First-principles data

Mg2ScCu (I4/mmm, tetragonal), (100) surface plane, 11.1 Å film by HSE06 => theoretical VBM–CBM gap 0.00 eV
PtAu5Ag4 (P4/mmm, tetragonal), (101) surface plane, 11.3 Å film by HSE06 => theoretical VBM–CBM gap 0.00 eV
Mg4PdZn2 (R-3m) by WC => theoretical VBM–CBM gap 0.00 eV
W2VReS8 (Imm2, orthorhombic) by LDA => theoretical VBM–CBM gap 0.48 eV
ScCu4P2 (R-3m, rhombohedral), (11-20) surface plane, 7.8 Å film by r2SCAN => theoretical VBM–CBM gap 0.00 eV
Fe4CoAl2 (R-3m, rhombohedral), (0001) surface plane, 5.8 Å film by vdW-DF2 => theoretical VBM–CBM gap 0.00 eV
VMn2Co (Fm-3m, cubic), (110) surface plane, 6.0 Å film by MS-PBEl (remark: doubtful) => theoretical VBM–CBM gap 0.00 eV
Co2ZnSi, (110)-oriented slab, about 11 Å thick (on the ordered crystal's own axes), with Ir for the outermost Co by HSEsol => theoretical VBM–CBM gap 0.00 eV
NiCu4 (I4/m, tetragonal), (110) surface plane, 4.0 Å film by OFR2 => theoretical VBM–CBM gap 0.00 eV; vs lab value: bulk Cu0.8Ni0.2 (alloy): band gap = 0 eV (metallic, no gap)
Ca3AuSn3Ge2 (P-62m, hexagonal), (10-10) surface plane, 6.5 Å film by HSE06 => theoretical VBM–CBM gap 0.00 eV
delta-Cr by PBEsol => theoretical VBM–CBM gap 0.00 eV; vs lab value: Cr (Im-3m): band gap = 0 eV (a metal, no gap)
Ba2Sc2O2Te3 (C2/m, monoclinic) by vdW-DF2 => theoretical VBM–CBM gap 1.04 eV
Tl2SnF2Br3Cl (Cm, monoclinic) by r2SCAN+rVV10 => theoretical VBM–CBM gap 2.69 eV
TaGeSb (P4/nmm, tetragonal), (100) surface plane, 11.1 Å film by HISS+SOC => theoretical VBM–CBM gap 0.00 eV
Ag2SiSe3 (Cmc2_1, orthorhombic) by PBEsol => theoretical VBM–CBM gap 0.40 eV
ullmannite-type IrBiSe by BLYP => theoretical VBM–CBM gap 0.66 eV
Ca3Al2Si2 (Immm, orthorhombic), (100) surface plane, 10.2 Å film by HSE12 => theoretical VBM–CBM gap 0.00 eV
Ba6Pt2Au (P-31m), (10-10) surface, 20.5 Å film by BEEF-vdW => theoretical VBM–CBM gap 0.00 eV
InSbSe3 (Pnma, orthorhombic), (100) surface plane, 5.0 Å film by LDA => theoretical VBM–CBM gap 0.36 eV; vs lab value: bulk InSbSe3 (Pnma): band gap = 0.92 eV (optical measurement)
orthorhombic perovskite NaOsO3, (100) surface plane, 8.0 Å film by r2SCAN+rVV10 => theoretical VBM–CBM gap 0.00 eV; vs lab value: bulk NaOsO3 (Pnma): band gap = 0.1 eV (extrapolated to 0 K, by optical conductivity)
CrCl3, ultrathin sheet by HSE06 => theoretical VBM–CBM gap 4.11 eV
Y2SbTe (P4/mmm) by HSE06 => theoretical VBM–CBM gap 0.00 eV
Pt8In (I4/mmm, tetragonal) by LDA => theoretical VBM–CBM gap 0.00 eV
Nb6Ru7 (R-3m, rhombohedral), (10-11) surface plane, 8.7 Å film by HSE06 => theoretical VBM–CBM gap 0.00 eV
Ag2In3 (C2/m) by HSEsol => theoretical VBM–CBM gap 0.00 eV
Sc3Pt2Ga3 (P-62m, hexagonal), (10-10) surface plane, 6.1 Å film by PBEsol => theoretical VBM–CBM gap 0.00 eV
Rb2LiAlF6 (P-3m1, trigonal) by r2SCAN+SOC => theoretical VBM–CBM gap 7.86 eV
SrAgCu, (11-20)-oriented slab, about 11 Å thick, with Cd for the outermost Ag by HSE06 => theoretical VBM–CBM gap 0.00 eV
Be2Sn2P3Bi (P1, triclinic) by HSE03 => theoretical VBM–CBM gap 0.56 eV
Hf2S (P6_3/mmc, hexagonal), (11-20) surface plane, 5.0 Å film by HSE06 => theoretical VBM–CBM gap 0.00 eV
CoPtSi2 (P2_1, monoclinic), (001) surface plane, 14.1 Å film by r2SCAN => theoretical VBM–CBM gap 0.00 eV
TeO2 (Fdd2) by HSEsol+SOC => theoretical VBM–CBM gap 4.35 eV; vs lab value: TeO2 (α, P41212): optical gap = 3.75 eV